DFT results

crystal  symmetry  case  method  remark  result  measured
Cs1 K1 Te1  No. 216  -  LDA+SOC  -  directionally averaged hole effective mass (harmonic mean) 1.945 mₑ  -
Rb2AgInCl6 double perovskite  -  -1% (001) biaxial strain  r²SCAN  -  electron effective mass m* 0.30 mₑ  -
C4 Nb1 Ti3  No. 47  +1.2% biaxial strain in the (001) plane  GGA-PBEsol  -  V/N 10.4 A^3/atom  -
N2 Ti1 W1  No. 187  -  GGA-PBE  -  electronic density of states near the Fermi level (within about 0.2 eV) 0.220 states/eV per atom; Fermi velocity averaged over the Fermi surface 2.392 10⁵ m/s  -
Nb1 O8 Zr3  No. 115  -1% biaxial strain in the (001) plane  GGA-PBEsol  -  average in-plane normal stress (+ tensile, − compressive) -6.001 GPa  -
YScAlN3  Imm2  +2.4% uniaxial strain along [001], other dimensions held  PET-OMAD-S (machine-learned potential)  -  elastic strain energy 8.131 meV per atom; stress along the uniaxial loading direction (positive for tension) 9.066 GPa  -
ordered AlSb<sub>0.75</sub>P<sub>0.25</sub>  No. 215  -  B3LYP  -  calculated minimum direct band gap 2.218 eV  -
Li1 Nb1 O3  No. 99  +2.25% shear strain between [001] and [110]  GW (G0W0@PBE)  -  calculated minimum direct band gap 4.215 eV  unstrained Li1 Nb1 O3 (R3c): smallest direct gap 4.12 eV (optical absorption)
galaxite (MnAl<sub>2</sub>O<sub>4</sub>)  -  -  PET-OMat-S (machine-learned potential)  -  V/N 10.2 A^3/atom  -
Ba3 Co1 In1 O6  No. 167  -  PBE+U  -  heat of formation -2.44 eV/atom  -
BaGa2As2  P21/c  -3% biaxial strain in the (010) plane  GGA-PBEsol  doubtful: the result may have an error that comes from the set-up or the analysis  directionally averaged hole effective mass (harmonic mean) 0.500 mₑ  -
trigonal Te  P3121  -  GGA-PBEsol  -  softest optical mode frequency at q = 0 (negative if unstable) 82.27 cm⁻¹  -
Bi1 Nb6 Sb1  No. 200  -0.5% biaxial strain in the (001) plane  GGA-PBEsol  -  D<sub>calc</sub> 10.16 g/cc; mean nearest-neighbour distance 2.682 angstrom; d<sub>min</sub>(Bi–first shell) 2.937 angstrom; largest Bi–ligand distance in the first coordination shell 2.954 angstrom; out-of-plane strain normal to (001) 0.328 %  -
ordered Sc<sub>0.8</sub>Al<sub>0.2</sub>N  No. 166  +2.4% shear strain between [11-20] and [1-100]  GGA-PBE  -  elastic strain energy 2.924 meV per atom; shear component of the stress tensor 3.565 GPa  -
SiO2  P6222  -  r²SCAN  doubtful  a 5.062 angstrom  a = 5, c = 5.5 Å (β-quartz)
Mg3 Si2 Y1  No. 191  at 1 GPa  GGA-PBEsol  -  V/N 19.9 A^3/atom  -
berlinite AlPO4  P3221  at 5 GPa  HSE  -  calculated minimum direct band gap 7.852 eV  -
zinc-blende InP  F-43m  -  GW (G0W0@PBEsol)  -  calculated band gap 1.17 eV  band gap 1.42 eV (zincblende, direct)
F1 Hf1 N1  No. 216  -  DFT-LDA  -  electron effective mass m* 1.03 mₑ  -
C  No. 227  at 8 GPa  PET-MAD-S 1.6 (machine-learned potential)  -  V/N 5.5 A^3/atom  C (Fd-3m) at ambient pressure: volume 5.67 Å³/atom (303 K, diffraction)
α-B  -  +1.5% uniaxial strain along [1-100], other dimensions held  GGA-PBEsol  without LO-TO splitting  highest phonon wavenumber at q = 0 (without LO–TO splitting) 1174 cm⁻¹  -
Ag1 I2 K1  No. 164  -  PBE+D4  -  softest optical mode frequency at q = 0 (negative if unstable) 51.27 cm⁻¹  -
cubic SrTiO<sub>3</sub>  No. 221  +1.5% biaxial strain in the (111) plane, other dimensions held  GGA-PBEsol  without LO-TO splitting  highest phonon wavenumber at q = 0 (without LO–TO splitting) 507 cm⁻¹  unstrained SrTiO3 (cubic perovskite, Pm-3m): highest zone-centre phonon 546 cm⁻¹ (earlier experimental reports)
Au1 Br3 Cs1 Cu1  No. 40  -  GGA-PBE  without LO-TO splitting  highest phonon wavenumber at q = 0 (without LO–TO splitting) 209 cm⁻¹  -
Co1 Ni1 Si4  No. 141  -  MACE-MPA-0 (machine-learned potential)  -  V/N 13.1 A^3/atom  -
Au3 S1 Se3 Ta1  No. 160  -  RPBE  doubtful: it includes the strain energy of another functional's geometry  heat of formation -0.35 eV/atom  -
B2 Fe1 Ni1  No. 38  -2% uniaxial strain along [010]  GGA-PBEsol  -  largest Ni–ligand distance in the first coordination shell 2.124 angstrom; average strain perpendicular to the loading direction 0.626 %  -
Ni1 Sn1 Zr1  No. 189  -  WC  -  V/N 17.6 A^3/atom  Ni1 Sn1 Zr1 (F-43m): volume 18.91 Å³/atom (diffraction)
ordered Cu<sub>2</sub>S<sub>0.5</sub>Se<sub>0.5</sub>  No. 38  -  GGA-PBE  without LO-TO splitting  highest phonon wavenumber at q = 0 (without LO–TO splitting) 369 cm⁻¹  -
Co1 Fe2 Mn1 Ni8  No. 123  -  MACE-MPA-0 (machine-learned potential)  -  heat of formation -0.08 eV/atom  -
Ir11 Ni1  No. 187  -  PET-OMat-S (machine-learned potential)  -  modulus of rigidity (Hill average) 120.6 GPa; Hill-averaged Young's modulus 321.7 GPa; C<sub>11</sub> 545.5 GPa; C<sub>12</sub> 214.3 GPa; C<sub>13</sub> 211.4 GPa; C<sub>33</sub> 538.2 GPa  -
Ag2 O4 Pb1 Si1  No. 164  at 4 GPa  revPBE  -  electronic density of states near the Fermi level (within about 0.2 eV) 0.227 states/eV per atom  -